NiFe7N2 (P4/mmm); r2SCAN; theoretical band gap 0.00 eV
α-cristobalite GeO$_2$, (001) facet, 9.1 Å thick film; HSE03; theoretical band gap 3.29 eV [measured: bulk GeO2 (rutile, P42/mnm): band gap = 4.68 eV]
NiRuSi$_2$ (P2$_1$), (001) facet, 9.1 Å thick film; PBE; theoretical band gap 0.00 eV
β-Ga$_2$Se$_3$ (Cc), (010) facet, 18.0 Å thick film; HSE06@PBE; theoretical band gap 2.01 eV [measured: bulk Ga2Se3 (β, Cc): band gap = 2.04 eV (77 K, indirect, electroabsorption)]
Mg2HfGeO6 (Cm); HSE06; theoretical band gap 4.79 eV
Si4H, sheet, with Br for the outermost H; HSE06; theoretical band gap 1.24 eV
fluorite-type Al$_2$Cu (Fm$\bar{3}$m), (111) facet, 16.5 Å thick film; LDA; theoretical band gap 0.00 eV [measured: bulk Al2Cu (Al2Cu type, I4/mcm): band gap = 0 eV (a metal, no gap)]
InS$_4$Tl$_3$ (I422); vdW-DF; theoretical band gap 0.42 eV
MoSe$_4$W (Pmma), sheet, layer number N = 1; HSE06@PBE; theoretical band gap 1.90 eV [measured: Mo0.5W0.5Se2 (monolayer, P63/mmc): optical gap = 1.63 eV (monolayer, 12 K, photoluminescence)]
AgSrZn$_2$ (P4/mmm), (110) facet, 9.7 Å thick film; r2SCAN; theoretical band gap 0.00 eV
Na2LiGaAs2 (Cmce), (110) surface, 4.6 Å film; PBE0@PBE; theoretical band gap 2.10 eV
ClMg$_2$P (P3m1), (11$\bar{2}$0) facet, 5.9 Å thick film; PBE; theoretical band gap 1.11 eV
Ag4SO (P-43m); PBE+D3(BJ); theoretical band gap 0.86 eV
CdSnTe$_2$ (R$\bar{3}$m), (11$\bar{2}$0) facet, 6.7 Å thick film; PBE; theoretical band gap 0.00 eV
NbO$_4$Sc (I$\bar{4}$m2); HSEsol; theoretical band gap 3.31 eV [measured: NbO4Sc (P2/c): optical gap = 4.8 eV (from a fit with excitons, not a Tauc plot, at room temperature, by diffuse reflectance, on a powder)]
LaO$_3$Ti (I4/mcm); PBEsol; theoretical band gap 0.00 eV [measured: LaO3Ti (phase not stated): band gap = 0.2 eV (Mott insulating phase, approximate)]
Ge$_3$Si (C2/m); HSE06@PBE; theoretical band gap 0.92 eV
rock-salt TaC (Fm-3m); MS2; theoretical band gap 0.00 eV
HfC, (001) film, about 14 Å thick, with Ti for the outermost Hf; PBEsol; theoretical band gap 0.00 eV
Ga3AlN4 (Cm), (010) surface, 4.7 Å film; PBE; theoretical band gap 1.56 eV [measured: Al0.25Ga0.75N (alloy): optical gap = 4.2 eV (film, nanostructure, 10 K, approximate absorption edge, waveguide layer in GaN quantum dot heterostructure, photoluminescence excitation)]
Te (Pm$\bar{3}$m), (001) facet, 19.2 Å thick film; PBE; theoretical band gap 0.00 eV [measured: bulk Te (P3221): band gap = 0.33 eV]
Hg$_4$Mg$_3$S$_4$Te$_6$Zn$_3$ (Pm); WC; theoretical band gap 0.00 eV
In$_2$NP (P3m1), (11$\bar{2}$0) facet, 3.9 Å thick film; HSE06; theoretical band gap 2.43 eV
Pb$_6$S$_5$Se (C2/m), (100) facet, 6.4 Å thick film; HSE06; theoretical band gap 0.56 eV
Li$_2$O$_2$Pd (Immm), (010) facet, 7.6 Å thick film; PW91; theoretical band gap 1.05 eV
AsGa$_6$P$_5$ (C2), (100) facet, 11.8 Å thick film; GLLB-SC; theoretical band gap 2.03 eV
MoS$_2$Se$_3$TeW$_2$, sheet; PBEsol; theoretical band gap 1.62 eV
Ge$_2$N$_4$Si (P2$_1$/m), (010) facet, 6.0 Å thick film; PBE0@PBE; theoretical band gap 3.44 eV
Ge5C3 (Cm), (010) surface, 6.7 Å film; rev-vdW-DF2; theoretical band gap 0.24 eV
TaW (Cmme); r2SCAN; theoretical band gap 0.00 eV
B27 SiTi, (100) facet, 12.9 Å thick film; BLYP; theoretical band gap 0.00 eV [measured: bulk SiTi (Pnma): band gap = 0 eV (metallic, no gap)]
F$_2$H$_2$K$_2$Mg (I4/mmm), (001) facet, 13.3 Å thick film; HSE06@PBE; theoretical band gap 4.45 eV